At the PBEsol level, Co₂Al₃ in I4/mmm, No. 139 (remark: without LO-TO splitting) shows a top optical phonon of 418 cm-1.
At the PET-OMat-S (machine-learned potential) level, Sr2Pt2SbAs3 in Amm2 shows a highest zone-centre vibration of the computed cell of 197.9 cm⁻¹.
According to BEEF-vdW, Ti₉Sc₂Al₂₅ in Immm, No. 71 (middle dopant–dopant configuration) has a density of states within about 0.4 eV of the Fermi level of 0.577 states/eV per atom.
According to r2SCAN+SOC, Bi substituting for Ta (next to 2 Mo, 2 Ta and 4 W) in Ta3W3Mo2 in Amm2 (1 in 12) has a density of states within about 0.4 eV of the Fermi level of 0.544 states/eV per atom.
According to r2SCAN, Ag₂PbMnCl₆ in R3̄, No. 148 (remark: doubtful) has a mean electron mass of 1.21 m_e.
At the rVV10 level, a sheet of InBiS in C2/m (1 layer) shows a mean electron mass of 0.20 m_e.
At the WC level, the (100) surface plane of Ba₂Bi in I4/mmm, No. 139 (slab thickness = 7.8 Å) shows a density of states within about 0.2 eV of the Fermi level of 0.650 states/eV per atom.
Experiment gives undoped GeS2 (amorphous) an optical gap of 3.07 eV (298 K, Tauc gap). According to r2SCAN+rVV10, a Co_Ge center (site 1 of 2) in GeS₂ in Fdd2, No. 43 (1/12 substitution) has a computed widest gap near the Fermi level of 0.768 eV and a computed gap between filled and empty levels of 0.418 eV.
According to r2SCAN+D3(BJ)+SOC, WMoGeSi3 in Cmcm has a volume of 13.6 Å³/atom.
Experiment gives undoped Cu2CdSiS4 (wurtz-stannite, Pmn21) a band gap of 2.45 eV (300 K, indirect). According to optB86b-vdW, a Bi_Cd center in wurtzite-stannite Cu₂CdSiS₄ (1/4 substitution) (remark: doubtful) has a computed widest gap near the Fermi level of 0.631 eV.
According to vdW-DF3-opt1, the (112̄0) surface plane of RbPdF₆ in R3̄m, No. 166 (slab thickness = 3.9 Å) (remark: doubtful: it includes the strain energy of another functional's geometry) has a surface energy of 0.20 J/m2.
According to PBEsol, ordered Ta₀.₂₅Nb₀.₇₅Pt₂ in Immm, No. 71 has an energy of formation of -0.70 eV/atom.
According to HSE12, the (010) surface plane of V₄NiGa in Cmmm, No. 65 (slab thickness = 12.4 Å) has a computed band gap of 0.00 eV.
At the r2SCAN level, the (001) surface plane of Ag₃In₂Sn₂ in C2/m, No. 12 (slab thickness = 9.6 Å) shows a surface energy of 0.41 J/m2.
At the rev-vdW-DF2 level, Ag₂ZnSi₂ in C2/m, No. 12 shows a density of states within about 0.4 eV of the Fermi level of 0.322 states/eV per atom.
According to PBEsol, the (112̄0) surface plane of LiSrP in P6₃/mmc, No. 194 (slab thickness = 6.5 Å) has an electron affinity of 2.97 eV.
At the r2SCAN level, the (112̄0) surface plane of ordered MgSe₀.₅Te₀.₅ in R3̄m, No. 166 (slab thickness = 12.1 Å) shows a surface energy of 0.59 J/m2.
At the PBEsol level, Rb₂SSe₂ in Cmc2₁, No. 36 shows a bulk modulus of 14 GPa.
At the r2SCAN level, YPdAs₂ in P4/nmm, No. 129 shows an energy of formation of -0.98 eV/atom.
According to r2SCAN, the (112̄0) surface plane of LaScO₃ in P6̄m2, No. 187 (slab thickness = 8.9 Å) has an electron affinity of 3.92 eV.
According to rev-vdW-DF2, Ba substituting for K in K2ZnO2 in Ibam (1 in 12) has a computed widest gap near the Fermi level of 1.895 eV and a computed gap between filled and empty levels of 0.000 eV.
At the MS1 level, a neutral Pt_Al center (5-fold site) in BaPtAl₆ in P4/mmm, No. 123 (32-atom cell, μi = μi(pure element)) (remark: doubtful: it includes the strain energy of another functional's geometry) shows a defect formation energy of -1.78 eV.
According to mBEEF, the (11-20) surface of CaTlSbCl6 in P312 (10.5 Å film) (remark: doubtful: it includes the strain energy of another functional's geometry) has a surface energy of 0.21 J/m2.
Experiment gives TiCo2Al (Fm-3m) an ordered moment of 0.35 μB (for Co). According to PBEsol+SOC, L21 TiCo₂Al has a density of states within about 0.4 eV of the Fermi level of 0.592 states/eV per atom, a largest spin moment on one atom of 0.552 μB and a largest orbital moment on one atom, in size of 0.013 μB.